Computed values

Crystal	Space group	System	Functional	Remark	Volume [Å3/atom]	measured
tetragonal BaScGeF	P4/nmm, No. 129	-	PBEsol	-	24.6	-
triclinic C₆H₂B₂Cl₂O₄	P1̄, No. 2	at 6 GPa	HSE06+D3	-	10.4	C6H2B2Cl2O4 (P-1) at ambient pressure: volume = 13.04 Å³/atom (100 K, diffraction)
hexagonal Cr₂MoVN₄	P6̄m2, No. 187	-0.75% (0001) biaxial strain	HSE06	-	8.4	-
orthorhombic TiZr₃Ni₄	Pmmm, No. 47	-	PET-OMat-S (machine-learned potential)	-	15.8	-
Zr2CoNi	Amm2	-	EAM (force field)	doubtful: it relaxed to a cell whose proportions differ from the given one's by over 8%	16.0	-
tetragonal Li₂BaSiO₄	I4̄2m, No. 121	+2% (100) biaxial strain	r²SCAN	-	12.6	unstrained Li2BaSiO4 (P63cm): volume = 12.55 Å³/atom (298 K, diffraction)
tetragonal TaCo₅Al₄	P4/mmm, No. 123	at 3 GPa	PET-OMat-S (machine-learned potential)	-	11.9	-
trigonal Cd₃SSe₂	P3m1, No. 156	+3.6% uniaxial strain parallel to [0001]	SevenNet-l3i5+D3(BJ) (machine-learned potential)	-	27.9	-